Zr6MnZn5 in Immm | DFT-r2SCAN | average volume per atom 18 Å^3/atom
As₄Se₅ in P2₁, No. 4 | DFT-r2SCAN | average volume per atom 31 Å^3/atom
nickel, spin-paired calculation | r2SCAN+rVV10 | average volume per atom 10 Å^3/atom [measured: Ni (Fm-3m): volume 10.94 Å³/atom (diffraction)]
AgZnInTe₃ in I4̄2d, No. 122 | DFT-r2SCAN | average volume per atom 32 Å^3/atom
Zn3CoFe8O16 in P-4m2 | r2SCAN+U | average volume per atom 11 Å^3/atom
Ca₃RhC₄ in Immm, No. 71 | DFT-r2SCAN | average volume per atom 15 Å^3/atom
ordered Mg₀.₅Cd₀.₅Se in Pna2₁, No. 33 | r2SCAN+rVV10 | average volume per atom 27 Å^3/atom
BaMg₅Sb₄ in P3̄m1, No. 164 | r2SCAN+rVV10 | average volume per atom 29 Å^3/atom
Sn₂SiTe₆ in C2/c, No. 15 | r2SCAN+rVV10 | average volume per atom 36 Å^3/atom
Nb3Se2S4 in C2/m | r2SCAN+rVV10 | average volume per atom 20 Å^3/atom
Mn4FeGe in C2/m | DFT-r2SCAN | average volume per atom 13 Å^3/atom
Ca₂MnTiO₆ in P2₁/c, No. 14 | r2SCAN+U | average volume per atom 11 Å^3/atom